DFT results

AlW2 in No. 140
functional: r2SCAN
remark: without LO-TO splitting
highest optical phonon frequency at Γ: 546 cm-1

Zn2NaCsP2 in No. 164
functional: PET-OMat-S (machine-learned potential)
remark: without LO-TO splitting
highest optical phonon frequency at Γ: 307 cm-1

AgPdMg2 in No. 123
functional: r2SCAN
remark: without LO-TO splitting
highest optical phonon frequency at Γ: 286 cm-1

Ga7P2As3Sb2 in No. 160
functional: PET-OMAD-S+D3(BJ) (machine-learned potential)
remark: without LO-TO splitting
highest optical phonon frequency at Γ: 365 cm-1

Cu2Ti in No. 191
functional: EAM (force field)
remark: without LO-TO splitting
highest optical phonon frequency at Γ: 238 cm-1

4H-stannic sulfide in No. 186, +5.4% [0001]/[1-100] shear strain
functional: HSE06+D3
remark: without LO-TO splitting
highest optical phonon frequency at Γ: 372 cm-1
measured: unstrained SnS2 (P-3m1): highest zone-centre phonon 339 cm⁻¹ (single crystal, room-temperature far-infrared reflectivity)

GaIn2BAs4 in No. 25
functional: PBEsol
remark: without LO-TO splitting
highest optical phonon frequency at Γ: 542 cm-1

PbTe (lead monotelluride) in No. 136, with the lattice vectors of HgTe
functional: r2SCAN
remark: without LO-TO splitting
highest optical phonon frequency at Γ: 182 cm-1
measured: unstrained PbTe (rocksalt, Fm-3m): highest zone-centre phonon 25.81 cm⁻¹ (single crystal, 100 K, inelastic neutron scattering)

CuCN in P6mm
functional: rev-vdW-DF2
remark: without LO-TO splitting
highest optical phonon frequency at Γ: 2227 cm-1

Ga3AlNAs3 in Pm, +1% biaxial strain in the (001) plane
functional: LDA
remark: without LO-TO splitting
highest optical phonon frequency at Γ: 512 cm-1

AgPtY in No. 63
functional: PBEsol
remark: without LO-TO splitting
highest optical phonon frequency at Γ: 183 cm-1

As4Se5 in No. 11
functional: r2SCAN+D3(BJ)
remark: without LO-TO splitting
highest optical phonon frequency at Γ: 256 cm-1

Ti2Se in No. 194, (0001) in-plane biaxial strain of -3.6%
functional: r2SCAN
remark: without LO-TO splitting
highest optical phonon frequency at Γ: 341 cm-1

double perovskite strontium aluminum tantalate in No. 225, under uniaxial strain of +2.4% in the [001] direction, other dimensions fixed
functional: r2SCAN
remark: without LO-TO splitting
highest optical phonon frequency at Γ: 845 cm-1

SrPd2Au4 in I4/mmm
functional: PET-MAD-S 1.6 (machine-learned potential)
remark: without LO-TO splitting
highest optical phonon frequency at Γ: 197 cm-1

alpha-PbO in P4/nmm, +1.5% uniaxial strain along [001]
functional: rev-vdW-DF2
remark: without LO-TO splitting
highest optical phonon frequency at Γ: 398 cm-1

Pt7Ni2 in P-31m, +0.8% biaxial strain in the (11-20) plane
functional: SevenNet-0 (machine-learned potential)
remark: without LO-TO splitting
highest optical phonon frequency at Γ: 199 cm-1

AlRh2Li in No. 225
functional: optB86b-vdW
remark: without LO-TO splitting
highest optical phonon frequency at Γ: 461 cm-1

RuAsSe in No. 14, with the lattice vectors of FeAsSe
functional: PET-MAD-S 1.6 (machine-learned potential)
remark: without LO-TO splitting
highest optical phonon frequency at Γ: 360 cm-1

NiMo in No. 51, +6.75% [001]/[100] shear strain
functional: PET-MAD-S 1.6 (machine-learned potential)
remark: without LO-TO splitting
highest optical phonon frequency at Γ: 278 cm-1

Au2Ag8InSb in C2/m, at 5 GPa
functional: PET-MAD-S 1.6 (machine-learned potential)
remark: without LO-TO splitting
highest optical phonon frequency at Γ: 170 cm-1

wurtzite-kesterite CZSiS, under uniaxial strain of +2% in the [100] direction, other dimensions fixed
functional: PBEsol
remark: without LO-TO splitting
highest optical phonon frequency at Γ: 491 cm-1

ZnCsRbO2 in No. 107
functional: SevenNet-l3i5 (machine-learned potential)
remark: without LO-TO splitting
highest optical phonon frequency at Γ: 784 cm-1

VZrC in No. 65
functional: PBEsol
remark: without LO-TO splitting
highest optical phonon frequency at Γ: 679 cm-1

Zn2In7 in No. 162
functional: HSE06
remark: without LO-TO splitting
highest optical phonon frequency at Γ: 130 cm-1

Ca2InO3Cl in P4/nmm
functional: MACE-MPA-0+D3(BJ) (machine-learned potential)
remark: without LO-TO splitting
highest optical phonon frequency at Γ: 680 cm-1

PbIrNb in No. 216
functional: LDA
remark: without LO-TO splitting
highest optical phonon frequency at Γ: 186 cm-1

AgW7 in No. 12
functional: EAM (force field)
remark: without LO-TO splitting
highest optical phonon frequency at Γ: 236 cm-1

Ru4NiAl5 in P4/mmm
functional: PBEsol
remark: without LO-TO splitting
highest optical phonon frequency at Γ: 362 cm-1

RhBaGeSi2 in No. 107
functional: PBEsol
remark: without LO-TO splitting
highest optical phonon frequency at Γ: 320 cm-1

InAu2Sb in R-3m, +0.8% uniaxial strain along [1-100]
functional: HSE06
remark: without LO-TO splitting
highest optical phonon frequency at Γ: 117 cm-1

Zr2Si2TeSe in No. 99, (110) in-plane biaxial strain of -1%
functional: r2SCAN
remark: without LO-TO splitting
highest optical phonon frequency at Γ: 343 cm-1